AlGaInN3 (Cm); SevenNet-0 (machine-learned potential); lowest zone-centre optic mode frequency (negative when imaginary) 91.22 1/cm
rocksalt indium nitride; PW91; cell volume per atom 13.0 Å3/atom [experiment: InN (P63mc): volume = 15.39 Å³/atom (diffraction)]
Al9PtNi2 (P4/mmm); DFT-PBE; cell volume per atom 14.6 Å3/atom
Pt6GeSi2 (P-6), ε_[0001] = +2%, uniaxial; DFT-PBEsol; cell volume per atom 14.7 Å3/atom
hexagonal gallium nitride, (0001) in-plane biaxial strain of +0.75%; DFT-PBEsol; cell volume per atom 11.5 Å3/atom [experiment: unstrained GaN (P63mc): volume = 11.52 Å³/atom (diffraction)]
ZrTiO4 (Cmmm); PBE+U; calculated lowest direct band-gap energy E_dir 2.490 eV [experiment: ZrTiO4 (alloy, Pbcn): band gap = 3.65 eV (diffuse reflectance at room temperature)]
Li2ZnSnSe4 (I-4), +2% biaxial strain in the (001) plane; GLLB-SC; me* 0.32 m0
antiperovskite InLa3C; LAK; density of states within about 0.2 eV of the Fermi energy 0.513 states/eV per atom
SnAg6Sb (Pmm2), (001) in-plane biaxial strain of +2%; DFT-PBE; cell volume per atom 20.3 Å3/atom
NaInI4 (sodium tetraiodoindate) (P3m1); DFT (LDA); K0 25 GPa
ZnPtSc (Cmcm); r²SCAN+rVV10; enthalpy of formation -1.01 eV atom⁻¹
cubic perovskite TlGeI3; DFT-PBEsol (remark: doubtful: the gap is so narrow that the bands may be crossed or inverted); calculated energy gap 0.05 eV
Ag6AlSb (Pmm2); MACE-MPA-0 (machine-learned potential); enthalpy of formation 0.00 eV atom⁻¹
CrCS (Pmn21), +0.8% biaxial strain in the (001) plane; DFT-PBEsol; cell volume per atom 10.9 Å3/atom
zincblende cadmium telluride, uniaxial ε_[001] = +3.6%, ε⊥ = 0; WC (remark: doubtful: it includes the strain energy of another functional's geometry); strain energy Es 4.034 meV/atom
CrRbSe2O6 (P6_3mc); PBE+U; magnetization M 0.30 μ_B/atom
MoWO4 (P-6m2), (0001) in-plane biaxial strain of -2%; optB88-vdW; calculated energy gap 0.88 eV
Mg2RbCsF6 (P-6m2); DFT (LDA); calculated lowest direct band-gap energy E_dir 6.665 eV
Al2In4B2Sb3As5 (Pm); DFT-PBE (remark: doubtful: it includes the strain energy of another functional's geometry); energy relative to the ordered Amm2 structure 9.345 meV/atom
GaAg4Mn2Si (R-3m); SevenNet-l3i5 (machine-learned potential); enthalpy of formation 0.12 eV atom⁻¹
WCd3S6 (Fm-3m); PET-OMAD-S (machine-learned potential); enthalpy of formation 0.15 eV atom⁻¹
NiCoRu (P2_1/m), (100) in-plane biaxial strain of +1%; vdW-DF2; density of states within about 0.2 eV of the Fermi energy 1.439 states/eV per atom; spin polarization P close to the Fermi level -15.94 %; highest spin moment of any atom 1.161 Bohr magnetons
wurtzite aluminum nitride, ε_[11-20] = +1.2%, uniaxial; PET-OMat-S+D3(BJ) (machine-learned potential); strain energy Es 1.584 meV/atom; uniaxial stress σ (positive in tension) 3.862 GPa
NbWS2Se2 (P3m1); GFN1-xTB (tight binding); cell volume per atom 17.3 Å3/atom
Mg2GeSiO6 (R3), sheared by +1.5% between the [11-20] and [0001] axes; rigid-ion Morse (force field); strain energy Es 0.433 meV/atom; shear stress τ 0.965 GPa
cubic perovskite NaGeI3; DFT (LDA); enthalpy of formation -0.92 eV atom⁻¹
Zn4RbAs3 (P4/mmm); DFT-r2SCAN (remark: doubtful: the k-mesh, or the interpolation on it, may be too coarse); lowest zone-centre optic mode frequency (negative when imaginary) -40.69 1/cm
AlGaInP3 (P3m1); PBEsol+D3(BJ) (remark: doubtful: it includes the strain energy of another functional's geometry); enthalpy of formation -0.31 eV atom⁻¹
AlGaIn4Sb6 (P3m1); DFT-r2SCAN (remark: doubtful); GH 16.53 GPa; VRH Young's modulus 44.30 GPa; second-order elastic constant C11 65.87 GPa; second-order elastic constant C12 47.93 GPa; second-order elastic constant C13 22.55 GPa; second-order elastic constant C33 97.02 GPa
SiGe5N8 (Pm), (001) in-plane biaxial strain of -0.75%; DFT-PBEsol; cell volume per atom 11.9 Å3/atom
In3As2Sb (Cm); PBE+D4; enthalpy of formation -0.11 eV atom⁻¹
CdPd2 (Fd-3m); PET-MAD-S 1.6 (machine-learned potential); lowest zone-centre optic mode frequency (negative when imaginary) -54.32 1/cm